orthorhombic iron orthotantalate (space group No. 65) | PBEsol (remark: not the ground state) | density of electronic states g(E) within roughly 0.2 eV on either side of the Fermi level 0.254 states/eV per atom | spin polarization near EF -61.99 % | largest on-site spin moment 3.925 μB | energy per atom referenced to the P21/c structure -8.43 meV atom⁻¹ [measured: FeTaO4 (P42/mnm): ordered moment 2.96 μB (for Fe, 77 K)]
orthorhombic BiBaO2Cl (space group No. 63), +2% biaxial strain in the (001) plane | PET-OMat-S (machine-learned potential) (remark: without LO-TO splitting) | highest-frequency Γ mode without LO–TO splitting 541 cm^-1
rhombohedral ordered CdS0.5Se0.5 (space group No. 166) | PBEsol | ΔEf -0.5 eV atom⁻¹
hexagonal MoZrS4 (space group No. 187), -1.5% uniaxial strain along [11-20] | r2SCAN (remark: doubtful) | density of electronic states g(E) within roughly 0.2 eV on either side of the Fermi level 0.123 states/eV per atom
cubic boron nitride (space group No. 216) | PBE+D3 | calculated minimum direct band gap 8.816 eV [measured: BN (hexagonal layered, P63/mmc): smallest direct gap 6.36 eV (film, 300 K, photocurrent excitation spectroscopy)]
cubic BiNbK2O6 (space group No. 225) | r2SCAN | calculated minimum direct band gap 0.794 eV
trigonal ordered CuCl0.5I0.5 (space group No. 156) | GFN1-xTB (tight binding) | harmonic mean of the directional hole effective masses 1.161 mₑ | VRH shear modulus G 14.77 GPa | isotropic Young's modulus in the Voigt–Reuss–Hill (VRH) scheme 40.57 GPa | elastic tensor component C11 75.84 GPa | elastic tensor component C12 42.79 GPa
CaCo2O4 (space group Pmmn) | PET-MAD-S 1.6 (machine-learned potential) | volume per atom 11 Å^3/atom
trigonal carborundum (space group No. 156), +1% uniaxial strain along [0001] | r2SCAN | harmonic mean of the directional hole effective masses 0.575 mₑ [measured: unstrained SiC (4H, P63mc): hole mass 1 m_e (300 K)]
W5B2Si (space group I4/mcm) | SevenNet-l3i5 (machine-learned potential) | min. optical phonon freq. at Γ (imag. as negative) 86.64 cm^-1
PbRuO4 (space group Cmmm) | MACE-MPA-0 (machine-learned potential) | VRH shear modulus G 46.52 GPa | isotropic Young's modulus in the Voigt–Reuss–Hill (VRH) scheme 121.7 GPa
tetragonal SnZrSr2O6 (space group No. 87), -0.8% biaxial strain in the (100) plane | HSE06@PBE | calculated minimum direct band gap 6.142 eV
Ge2CO2 (space group I-4m2) | PBE+D3(BJ) | volume per atom 12 Å^3/atom
L12 Pd3Sc | PBEsol | density of electronic states g(E) within roughly 0.2 eV on either side of the Fermi level 0.666 states/eV per atom | average band velocity magnitude at EF 3.628 10⁵ m/s | VRH shear modulus G 71.34 GPa | isotropic Young's modulus in the Voigt–Reuss–Hill (VRH) scheme 187.6 GPa | elastic tensor component C11 229.2 GPa | elastic tensor component C12 138.6 GPa
Co7GeSi (space group P3m1), at 9 GPa | PBE | magnetization M 0.9 Bohr magnetons per atom
Ti2NbRu3 (space group P4/mmm) | r2SCAN | density of electronic states g(E) within roughly 0.2 eV on either side of the Fermi level 0.477 states/eV per atom
monoclinic AlGa3In2N6 (space group No. 8), +0.75% biaxial strain in the (100) plane | BLYP (remark: doubtful) | harmonic mean of the directional hole effective masses 0.376 mₑ
cristobalite-type BAsO4 (space group I-4), -0.75% biaxial strain in the (110) plane | PBEsol (remark: without LO-TO splitting) | highest-frequency Γ mode without LO–TO splitting 941 cm^-1
monoclinic ordered ReS1.5Se0.5 (space group No. 6) | PBE+D3(BJ) | density of electronic states g(E) within roughly 0.2 eV on either side of the Fermi level 0.278 states/eV per atom
tetragonal Co6FeMn (space group No. 123) | PBEsol (remark: doubtful) | spin polarization near EF 2.63 %
orthorhombic WHfO5 (space group No. 31) | PBE | ΔEf -2.7 eV atom⁻¹
BP (space group P63/mmc) | PBE | density of electronic states g(E) within roughly 0.2 eV on either side of the Fermi level 0.267 states/eV per atom | average band velocity magnitude at EF 10.47 10⁵ m/s | energy relative to zinc blende 1191 meV atom⁻¹
orthorhombic ordered PbS0.25Se0.75 (space group No. 25) | vdW-DF-cx (remark: doubtful) | ΔEf -0.7 eV atom⁻¹
hexagonal ordered W0.5Mo0.5N (space group No. 194), +0.75% uniaxial strain along [0001] | WC | density of electronic states g(E) within roughly 0.2 eV on either side of the Fermi level 0.366 states/eV per atom